Calculated properties

paraelectric lithium metaniobate by GW (G₀W₀@PBE) => computed band gap E$_{g}$ 3.76 eV [measured: LiNbO3 (R3c): optical gap = 3.83 eV (optical absorption)]
cubic boron nitride, at 1.5 GPa by revPBE => hole effective mass m$_{h}$* harmonically averaged over directions 0.525 m0
trigonal AlB$_{3}$N$_{2}$P$_{2}$ [No. 156], -1.2% (0001) biaxial strain by r2SCAN+D3(BJ) => strain along the (0001) plane normal -0.014 %
orthorhombic NbReB [No. 69] by GGA-PBE => average volume per atom 12.6 A^3/atom
orthorhombic HfSi$_{2}$O$_{6}$ [No. 21] by PBE0 => computed smallest direct gap 7.541 eV
monoclinic CoPtFe$_{2}$ [No. 10] by MACE-MPA-0 (machine-learned potential) => enthalpy of formation -0.05 eV per atom
FeCl2 [C2/m], +3% biaxial strain in the (001) plane by DFT-LDA (remark: not the ground state; doubtful) => DOS near E$_{F}$ (about ±0.4 eV) 1.137 states/eV per atom
tetragonal Ni$_{8}$CAs [No. 123] by GGA-PBEsol => crystal density 7.425 g/cm^3, mean nearest-neighbor separation 2.067 angstrom, cell length a 3.998 angstrom, lattice constant c 7.786 angstrom, As-site bond length averaged over the 6 nearest neighbours 2.056 angstrom
cubic Rb$_{2}$LiMoF$_{6}$ [No. 225], fixed Cs$_{2}$LiMoF$_{6}$ cell by HSE06@PBE => net magnetic moment μ 0.30 μB per atom
InBSb2 [R3m] by DFT-LDA => frequency of the lowest Γ-point optical mode (negative values denote imaginary frequencies) 40.93 1/cm
monoclinic In$_{2}$GaAl$_{3}$N$_{6}$ [No. 8], +0.75% (001) biaxial strain by HSE06@PBE => computed band gap E$_{g}$ 2.52 eV
orthorhombic Sn$_{4}$Ge$_{2}$HfSiO$_{16}$ [No. 69], +3.6% [001]/[010] shear strain by GGA-PBE => average electron effective mass 0.22 m0
Ru2Ni [P-3m1] by PET-OMat-S (machine-learned potential) => frequency of the lowest Γ-point optical mode (negative values denote imaginary frequencies) 108.7 1/cm
orthorhombic Mg$_{3}$Zn$_{4}$O$_{7}$ [No. 44] by GGA-PBEsol => average volume per atom 11.8 A^3/atom
kesterite Ag$_{2}$ZnSiSe$_{4}$, under uniaxial strain of +1% in the [100] direction by GGA-PBE => lattice constant c 10.98 angstrom, crystal density 5.206 g/cm^3, mean nearest-neighbor separation 2.431 angstrom, d$_{min}$(Ag–first shell) 2.653 angstrom, maximum distance from Ag to its first-shell neighbors 2.703 angstrom, average transverse strain -0.404 %
trigonal Al$_{3}$N$_{2}$As [No. 156] by DFT-LDA => average volume per atom 13.3 A^3/atom
rhombohedral Ag$_{2}$Mg$_{2}$CO [No. 160] by PW91 => DOS near E$_{F}$ (about ±0.2 eV) 0.231 states/eV per atom
Ti4CoAl7 [Imm2] by EAM (force field) => average volume per atom 16.5 A^3/atom
InGaSe$_{2}$, sheet, +1.6% in-plane uniaxial strain perpendicular to the shortest lattice vector, other dimensions fixed by GGA-PBE => strain energy per atom 1.305 meV per atom, uniaxial membrane stress (negative in compression) 0.892 N/m
tetragonal PbSn$_{4}$S$_{5}$ [No. 139] by GGA-PBE => frequency of the lowest Γ-point optical mode (negative values denote imaginary frequencies) -61.31 1/cm
tetragonal TiTaO$_{4}$ [No. 113] by r²SCAN => net magnetic moment μ 0.17 μB per atom
tetragonal Na$_{2}$MnCoAs$_{2}$ [No. 115], +1.6% (110) biaxial strain by r²SCAN => DOS near E$_{F}$ (about ±0.2 eV) 0.518 states/eV per atom, spin polarization near the Fermi level 5.69 %, largest local magnetic moment (spin contribution) 3.385 μ_B
trigonal Ti$_{3}$Se$_{2}$Te$_{4}$ [No. 156], under uniaxial strain of +1.5% in the [11$\bar{2}$0] direction by PBE+D3(BJ) => DOS near E$_{F}$ (about ±0.2 eV) 0.441 states/eV per atom, strain energy per atom 1.119 meV per atom, uniaxial stress (tension positive) 1.196 GPa
monoclinic Cu$_{2}$In$_{2}$S$_{3}$Se [No. 5] by GGA-PBEsol => d$_{min}$(In–first shell) 2.492 angstrom, maximum distance from In to its first-shell neighbors 2.589 angstrom